Simulation summary

Calculations on CsCrS2(11-20) [R-3m] (7.3 Å film) with r²SCAN yield a largest spin moment on one atom of 2.930 μB.

Calculations on VHfS4 [P2/m] with HSE yield a largest spin moment on one atom of 1.007 μB.

With GGA-PBE, we obtain for the (001) surface of NaTmO2 [I41/amd] (5.1 Å film) a largest spin moment on one atom of 1.762 μB.

Calculations on the (100) surface of HfVO4 [Cmmm] (13.1 Å film) with GGA-PBE yield a largest spin moment on one atom of 1.169 μB.

Calculations on Na2FeO4 [Cmcm] with GGA-PBE yield a largest spin moment on one atom of 1.180 μB.

With PBE+U, we obtain for O3-type NaCrS2 [R-3m] a largest spin moment on one atom of 3.213 μB. In the lab, it shows an ordered moment of 2.48 μB (for Cr, powder neutron diffraction).

Calculations on an isolated sheet of CrBr3 [R-3] (1 layer) with SCAN yield a largest spin moment on one atom of 2.973 μB.

With r²SCAN, we obtain for orthorhombic GdScO3(001) (8.2 Å film) a largest spin moment on one atom of 6.872 μB.

Calculations on CoAl2O4 spinel with r²SCAN yield a largest spin moment on one atom of 2.623 μB. As measured, it has an ordered moment of 1.9 μB (spinel, for Co, 3 K, neutron powder diffraction).

With r²SCAN, we obtain for a (110) surface slab of NaLaO2 (about 8 Å thick, with Sm for the outermost La) a largest spin moment on one atom of 4.906 μB.

With r2SCAN+D3(BJ), we obtain for a neutral Al vacancy (site 5 of 8) in Al8P7As [R3m] (48-atom cell) a largest spin moment on one atom of 0.319 μB.

Calculations on neutral aluminum on the arsenic site in zincblende AlAs [F-43m] (54-atom cell) with GGA-PBEsol yield a largest spin moment on one atom of 0.162 μB.

With PBE0, we obtain for a (001)-oriented surface of C2/c clinoferrosilite (FeSiO3) (7.5 Å film) a largest spin moment on one atom of 3.505 μB.

Calculations on Cl substituting for S (site 1 of 3) in a sheet of Pt4SeS7 (1 in 21) with HSE yield a largest spin moment on one atom of 0.150 μB.

Calculations on Fe2CoNi(110) [P4/mmm] (8.1 Å film) with BLYP yield a largest spin moment on one atom of 2.885 μB.

Calculations on antimony incorporated on the germanium sublattice (site 1 of 2) in HfZrGe2O8 [I-4m2] (1 in 6) with LAK yield a largest spin moment on one atom of 0.202 μB.